SCAN+rVV10 run on Ti3Zn2Ga (space group P4/mmm, No. 123) finished: volume = 15 Å³/atom
MS-B86bl run on CaIrRh (space group Imma, No. 74) finished: volume = 18 Å³/atom
vdW-DF3-opt1 run on LaGe5 (space group Immm, No. 71), (100) biaxial strain, ε = +2.25% finished: volume = 21 Å³/atom
DFT-LDA run on KAgTe (space group P-6m2, No. 187) finished: volume = 30 Å³/atom
DFT-LDA run on NbMoNiAl (space group F-43m, No. 216) finished: volume = 14 Å³/atom
BLYP+D3(BJ)-ATM run on BeZn3Te4 (space group P-43m, No. 215) finished: volume = 26 Å³/atom
GGA-PBEsol run on Cs2ZnTiTe4 (space group I-42m, No. 121) finished: volume = 35 Å³/atom
GGA-PBEsol run on KIBr2 (space group R-3m, No. 166) finished: volume = 35 Å³/atom
r2SCAN meta-GGA run on zinc blende beryllia finished: volume = 7 Å³/atom; vs measured: BeO (P63mc): volume = 6.90 Å³/atom (diffraction)
r2SCAN meta-GGA run on InSn (space group C2/m, No. 12) finished: volume = 27 Å³/atom
DFT-LDA run on ordered Mg0.5Zn0.5O (space group P-4m2, No. 115), (001) biaxial strain, ε = -4.5% finished: volume = 11 Å³/atom
r²SCAN+SOC run on Ag4SrP2 (space group R-3m, No. 166) finished: volume = 20 Å³/atom
GGA-PBEsol run on Ag4Pd4Ge (space group I4/mmm, No. 139) finished: volume = 15 Å³/atom
r2SCAN meta-GGA run on hexagonal WSi2 (space group P6222), +1% biaxial strain in the (10-10) plane finished: volume = 14 Å³/atom; vs measured: unstrained WSi2 (I4/mmm): volume = 13.48 Å³/atom (diffraction)
r2SCAN meta-GGA run on Li2BeSnSe4 (space group I-4, No. 82) finished: volume = 23 Å³/atom
PET-OMAD-S (machine-learned potential) run on InAl2P3 (space group Cc, No. 9) finished: volume = 22 Å³/atom
HSE06 hybrid DFT run on AgZn2BO4 (space group I-42m, No. 121) finished: volume = 10 Å³/atom
DFT-LDA run on TaNb2Mn (space group Immm, No. 71) finished: volume = 16 Å³/atom
AM05 run on Cu4Sn (space group I4/m, No. 87), (001) biaxial strain, ε = +1.6% finished: volume = 13 Å³/atom
WC run on scheelite-type BaWO4 (space group I41/a) finished: volume = 17 Å³/atom
r2SCAN meta-GGA run on Ga3BSb4 (space group P-4m2, No. 115) finished: volume = 26 Å³/atom
r²SCAN+rVV10 run on ordered Zr0.5Hf0.5S1.5Te0.5 (space group P3m1, No. 156), (0001) biaxial strain, ε = -0.5% finished: volume = 25 Å³/atom
HSE06 hybrid DFT run on quartz-type aluminium arsenate, (0001) biaxial strain, ε = +0.75% finished: volume = 14 Å³/atom; vs measured: unstrained AlAsO4 (P3121): volume = 13.66 Å³/atom (diffraction)
GGA-PBEsol run on Nb5Pd (space group Cmmm, No. 65), (010) biaxial strain, ε = +2% finished: volume = 17 Å³/atom